Calculated properties

Calculations on MnCrI$_4$ (space group P$\bar{1}$) with r2SCAN+U yield a net magnetic moment of 0.00 μB/atom. Calculations on CsTlCl$_4$ (space group I4$_1$/a) with DFT (r2SCAN) yield a formation energy of -1.40 eV/atom. With DFT (r2SCAN), we obtain for PbOs$_2$O$_6$ (space group P$\bar{1}$) a calculated band gap of 0.27 eV. Experimentally, LiBrO4·3H2O (P63mc) has a volume of 9.84 Å³/atom (296 K, diffraction). With r2SCAN+D4, we obtain for LiBrO$_4$·3H$_2$O (space group P6$_3$mc) a volume of 9.3 Å³/atom. Calculations on CuTi$_2$O$_5$ (space group Cc) with r2SCAN+U yield a density of 4.85 g/cm³ and an energy above competing phases of 88 meV/atom. With DFT (PBEsol), we obtain for LuPaIr2 (space group C2/m) a density of 16.27 g/cm³ and a states at Fermi level of 0.81 per eV per atom. As measured, Cs3AlF6 (Fm-3m) has a volume of 20.26 Å³/atom (diffraction). With DFT (PBE), we obtain for Cs$_3$AlF$_6$ (space group Fm$\bar{3}$m) a volume of 20.9 Å³/atom. Calculations on SrPb$_2$P$_2$ (space group P6$_3$/mmc) with r2SCAN+rVV10 yield a density of 5.97 g/cm³, an energy above competing phases of 40 meV/atom and a cohesive energy of 3.64 eV/atom.